First-principles data

According to r2SCAN, MgSc2YZn4 [R-3m, rhombohedral] has a volume per atom of 19.3 Å3/atom.
According to PBEsol, LaNRu2Si2 [I4/mmm, tetragonal] has a volume per atom of 15.8 Å3/atom.
At the r2SCAN level, HgO2Sr [R-3m, rhombohedral] shows a volume per atom of 20.4 Å3/atom. In the lab, HgO2Sr (P3221) shows a volume of 20.14 Å³/atom (diffraction).
At the PBEsol level, RuIr2Co2 [R-3m] shows a volume per atom of 12.6 Å3/atom.
At the r2SCAN level, BiIn2Sb [P4mm, tetragonal] (remark: doubtful: it relaxed to a cell whose proportions differ from the given one's by over 8%) shows a volume per atom of 30.9 Å3/atom.
At the rVV10 level, AsO6SbU [Cm, monoclinic] shows a volume per atom of 14.7 Å3/atom.
According to PBEsol, Ga2Nb3W3 [R32, rhombohedral] has a volume per atom of 15.9 Å3/atom.
At the PBEsol level, SSc6Se2Te3 [C2, monoclinic] shows a volume per atom of 21.7 Å3/atom.
At the r2SCAN level, LiNi2Sc4Zn [P4/mmm, tetragonal] shows a volume per atom of 17.4 Å3/atom.
According to PET-MAD-S 1.6 (machine-learned potential), PoTeY2 [P4/mmm, tetragonal] has a volume per atom of 30.4 Å3/atom.
At the PBEsol level, Cd2Cu4S2Se6SiSn [Cm, monoclinic] shows a volume per atom of 22.2 Å3/atom.
According to r2SCAN, BaFNaS [P4/nmm, tetragonal] has a volume per atom of 22.5 Å3/atom.
At the PBEsol level, CN2Zn [I-42d, tetragonal] shows a volume per atom of 13.0 Å3/atom. Measurements on it find a volume of 13.16 Å³/atom (293 K, diffraction).
According to Stillinger-Weber (force field), CdHg5Te6 [P31m] has a volume per atom of 33.7 Å3/atom.
According to r2SCAN+D4, CuBiS2 [Fdd2] has a volume per atom of 21.8 Å3/atom. When CuBiS2 (Pnma) is measured, the volume is 21.85 Å³/atom (diffraction).
According to PBEsol, CuIn3Ir2Mg3 [P-62m, hexagonal] has a volume per atom of 17.4 Å3/atom.
At the r2SCAN level, Fe9LaY2 [R-3m, rhombohedral] shows a volume per atom of 16.1 Å3/atom.
At the SevenNet-l3i5 (machine-learned potential) level, MgO5TiZr [C2/m, monoclinic] shows a volume per atom of 12.8 Å3/atom.
At the r2SCAN level, MoCo3Si4 [R3] shows a volume per atom of 11.8 Å3/atom.
At the HSE06+D3 level, I2OSZr [P-1, triclinic] shows a volume per atom of 29.2 Å3/atom.
At the r2SCAN level, W7Cr6 [R-3m] shows a volume per atom of 13.9 Å3/atom.
At the PET-OMat-S (machine-learned potential) level, Co2Ni3V4 [Fmm2, orthorhombic] shows a volume per atom of 11.7 Å3/atom.
At the MACE-MPA-0 (machine-learned potential) level, MnCo2PdNi4 [Pmmm] shows a volume per atom of 11.8 Å3/atom.
According to r2SCAN+rVV10, AlInSe2 [C2/c, monoclinic] has a volume per atom of 26.2 Å3/atom.